Calculated properties

- rhombohedral Cu2GeSe3 in #146: r2SCAN E_f -0.21 eV per atom; vs experimental value: Cu2GeSe3 (Cc): formation enthalpy -170 kJ/mol (at 298 K, by electromotive force measurements)
- LiMgP in R-3m: LAK magnetization M 0.00 Bohr magnetons per atom
- rhombohedral AlSb in #166: PBE volumetric mass density 4.03 g/cm^3, decomposition energy (negative if stable) 95 meV atom⁻¹, cohesive energy Ec 3.14 eV per atom; vs experimental value: AlSb (F-43m): density 4218 kg/m³ (298 K), cohesive energy 3.52 eV per atom
- orthorhombic Cu4YbBa2O8 in #65: r2SCAN max. atomic moment 0.87 μB, magnetization 0.00 T, magnitude of the spin polarization at the Fermi level 0.0 %, energy advantage of parallel spin alignment over the best alternative arrangement -26 meV per magnetic atom
- PbPtS in P213: PBE volumetric mass density 11.44 g/cm^3, decomposition energy (negative if stable) 73 meV atom⁻¹, cohesive energy Ec 4.19 eV per atom, D(EF) 0.071 per eV per atom
- cubic IrMg2H6 in #225: r2SCAN H s partial density of states at the Fermi level 0.094 per eV per atom of any kind
- tetragonal Ni12Y in #139: r2SCAN max. atomic moment 0.74 μB, magnetization 0.54 T, magnitude of the spin polarization at the Fermi level 77 %, energy advantage of parallel spin alignment over the best alternative arrangement 44 meV per magnetic atom
- TlTaO3 in I41md: HSE06 calculated VBM–CBM gap 1.38 eV
- orthorhombic BiNBr3 in #22: HSE06 calculated VBM–CBM gap 3.62 eV
- rhombohedral Ca3K2Ge8 in #166: r2SCAN volumetric mass density 3.04 g/cm^3, decomposition energy (negative if stable) 92 meV atom⁻¹, cohesive energy Ec 3.38 eV per atom
- monoclinic ThK2O3 in #12: r2SCAN E_f -2.81 eV per atom
- hexagonal PdNa2Te in #194: r2SCAN atomic volume 23.4 Å3/atom
- rhombohedral PuY2Lu2 in #166: PBE E_f 0.05 eV per atom
- RbCoF4 in C2/c: r²SCAN+U atomic volume 14.8 Å3/atom
- tetragonal Cd2AgTlS4 in #82: r²SCAN+rVV10 atomic volume 25.1 Å3/atom
- monoclinic Ir2Ni2W in #12: r2SCAN E_f -0.13 eV per atom
- cubic InCsCl3 in #225: r2SCAN magnetization M 0.00 Bohr magnetons per atom
- EuTaWO6 in P4mm: r2SCAN max. atomic moment 6.67 μB, magnetization 0.00 T, magnitude of the spin polarization at the Fermi level 0.0 %, energy advantage of parallel spin alignment over the best alternative arrangement -14 meV per magnetic atom
- CsLuO2 in P3121: r2SCAN magnetization M 0.00 Bohr magnetons per atom
- cubic perovskite CoTlF3: r²SCAN+U magnetization M 0.00 Bohr magnetons per atom
- IrGa in P213: PBE E_f -0.35 eV per atom; vs experimental value: IrGa (Pm-3m): formation enthalpy -86.6 kJ/mol (give or take 0.019, by direct synthesis calorimetry)
- monoclinic KN3 in #10: HSE06 calculated VBM–CBM gap 4.93 eV
- tetragonal VO5As in #85: r²SCAN+U E_f -1.82 eV per atom
- rhombohedral HfLi2TeO6 in #146: r2SCAN magnetization M 0.00 Bohr magnetons per atom
- cubic CoTiH6 in #216: r2SCAN atomic volume 6.5 Å3/atom
- CoSiP in Pmn21, no spin: r2SCAN volumetric mass density 5.07 g/cm^3, cohesive energy Ec 4.57 eV per atom, D(EF) 0.34 per eV per atom
- tetragonal CoNiTl2Cl6 in #123: r²SCAN+U+rVV10 magnetization M 0.00 Bohr magnetons per atom
- NaTlIn2Se4 in P-6m2: r²SCAN+rVV10 magnetization M 0.00 Bohr magnetons per atom
- orthorhombic VTi2Sc3Si3 in #59: PBE E_f -0.68 eV per atom
- monoclinic Mo2CeO7 in #11: r²SCAN+U atomic volume 12.9 Å3/atom
- monoclinic IrCa2Si2 in #12: r2SCAN E_f -0.77 eV per atom
- RbMnWBr6 in Pmma, element: W: r²SCAN+U+V average Hubbard interaction ⟨U⟩ by the linear-response (LR) method at the r2SCAN level 2.76 eV, metal–ligand ⟨V⟩ (LR, r2SCAN) 0.12 eV